| Crystal | Space group | Case | expt. | Method | Volume [Å³ per atom] |
|---|---|---|---|---|---|
| orthorhombic CrNiO4 | Cmcm | +0.8% biaxial strain parallel to (001) | unstrained CrNiO4 (Cmcm): volume 11.57 Å³/atom (diffraction) | MACE-MPA-0 (machine-learned potential) | 12.4 |
| trigonal ordered GaTe0.25Se0.75 | P3m1 | uniaxial [0001] strain of +0.5% | - | SevenNet-0+D3(BJ) (machine-learned potential) | 26.0 |
| monoclinic Cl2MgP2Ti2 | Cm | - | - | PET-OMat-S (machine-learned potential) | 19.7 |
| monoclinic Eu2InPd2 | C2/c | - | - | PBE+U | 25.6 |
| MgFeCr4O8 | Imm2 | -1.5% uniaxial strain along [100] | - | SevenNet-0 (machine-learned potential) | 11.0 |
| tetragonal AsCuSiZr | P4/nmm | -1% biaxial strain parallel to (001) | - | PET-OMAD-S (machine-learned potential) | 15.6 |
| trigonal ordered Ta0.5Nb0.5STe | P3m1 | - | - | r2SCAN+D3(BJ) | 23.3 |
| monoclinic NiO6Si2Sr | C2/c | - | - | PET-OMat-S (machine-learned potential) | 11.8 |
| 1T-TiSe2 | P-3m1 | -0.5% biaxial strain in the (0001) plane | unstrained TiSe2 (P-3m1): volume 21.60 Å³/atom (diffraction) | vdW-DF-cx | 21.5 |
| monoclinic O8Ru3W | P2/m | +1.5% biaxial strain parallel to (001) | - | r²SCAN | 10.8 |
| tetragonal ordered PbS0.2Se0.8 | I4/mmm | -0.75% biaxial strain parallel to (110) | - | GGA-PBE | 29.4 |
| cubic CTi2 | - | +0.8% biaxial strain parallel to (110) | - | GGA-PBEsol | 13.2 |
| tetragonal LaRuSi | P4/nmm | -4.5% biaxial strain parallel to (001) | unstrained LaRuSi (P4/nmm): volume 20.92 Å³/atom (diffraction) | SevenNet-0 (machine-learned potential) | 21.4 |
| LiScTe4 | P21/c | - | - | GGA-PBEsol | 28.0 |
| spinel In2O4Zn | Fd-3m | - | - | DFT-LDA | 12.3 |
| orthorhombic CNTaV | Pmm2 | - | - | GGA-PBE | 10.1 |
| wurtzite OZn | - | -3% biaxial strain parallel to (0001) | unstrained OZn (P63mc): volume 11.90 Å³/atom (298 K, diffraction) | WC | 11.5 |
| tetragonal AlAs2Ga2P | I-4m2 | - | - | GFN1-xTB (tight binding) | 22.7 |
| monoclinic O3SnZn | C2/m | - | - | rigid-ion Morse (force field) | 12.1 |
| monoclinic AlAs2B4N3 | Cm | at p = 4 GPa | - | r2SCAN+D3(BJ) | 12.1 |
| monoclinic HfNbSe8Sn2 | Cm | - | - | DFT-LDA | 23.9 |
| RuMo2 | I4/mmm | - | - | MACE-MPA-0 (machine-learned potential) | 15.2 |
| orthorhombic ordered Cd0.8Zn0.2Te | Imm2 | -4.5% biaxial strain parallel to (001) | - | Stillinger-Weber (force field) | 31.3 |
| cubic perovskite O3PbTi | - | at p = 12 GPa | O3PbTi (P4mm) at ambient pressure: volume 12.67 Å³/atom (158 K, diffraction) | MACE-MPA-0 (machine-learned potential) | 11.8 |
| trigonal As2MgSn | P3m1 | - | - | revPBE | 30.0 |
| NaInI2O6 | Pc | +0.75% biaxial strain in the (001) plane | - | GGA-PBEsol | 21.6 |
| monoclinic C6Nb3Ta2Ti | Pm | uniaxial [010] strain of -1.2% | - | PET-OMat-S (machine-learned potential) | 11.1 |
| tetragonal CGe2O2 | I-4m2 | - | - | DFT-LDA | 11.4 |
| monoclinic Hf2N6NbTi3 | C2/m | +2% biaxial strain parallel to (001) | - | PET-MAD-S 1.6 (machine-learned potential) | 10.8 |
| monoclinic Cd3O8Sc2Sn | Cm | uniaxial [001] strain of +1% | - | GGA-PBEsol | 13.9 |
| orthorhombic Si2TaZr | Cmmm | - | - | GGA-PBE | 16.9 |
| monoclinic As4Si2Sr3 | C2/c | - | volume 26.78 Å³/atom (diffraction) | r²SCAN | 27.1 |